ZrIn2Se3 (#11), +1.2% (010) biaxial strain by r2SCAN+rVV10 (remark: doubtful: the gap is so narrow that the bands may be crossed or inverted) => computed Eg 0.13 eV
WScF6 (#225) by mBEEF => computed Eg 0.00 eV
Pt3CoW2Ti2Si8 (#12), at a pressure of 8 GPa by PBEsol => computed Eg 0.00 eV
Ru4Rh2NiAl7 (C2/m), at 9 GPa by SOGGA => computed Eg 0.00 eV
PtZrGe (#62), -1% (001) biaxial strain by LAK => computed Eg 0.00 eV
ZrSe2 (#166) by LDA => computed Eg 0.00 eV; vs expt.: ZrSe2 (P-3m1): band gap 1.12 eV (single crystal, optical absorption)
PtTiTe4 (#10), at a pressure of 1.5 GPa by HSE06 => computed Eg 0.00 eV
Mn3VSe6 (#148), +1.6% (0001) biaxial strain by HSE06 => computed Eg 0.00 eV
C16H10ZnN4O2 (P-1) by rVV10 => computed Eg 2.37 eV
CaCdOS (P63mc), on the lattice of CaZnOS by r²SCAN => computed Eg 2.58 eV
Al2MgO4 (#160) by LAK => computed Eg 5.94 eV
Zn2BaRb2S4 (#2), ordered P-1 structure with 25% unlike-atom pairs by HSE06 => computed Eg 2.82 eV
Ir3Mn (#139), spin-parallel state by HISS => computed Eg 0.00 eV
rock-salt ZnO (#225), [111] axis strained uniaxially by -1.5% by r²SCAN => computed Eg 1.59 eV; vs expt.: unstrained ZnO (wurtzite, P63mc): band gap 3.2 eV
C10H9BrClNO2 (#4), at a pressure of 2 GPa by rev-vdW-DF2 => computed Eg 3.75 eV
Ti2MoC (#63) by PBEsol => computed Eg 0.00 eV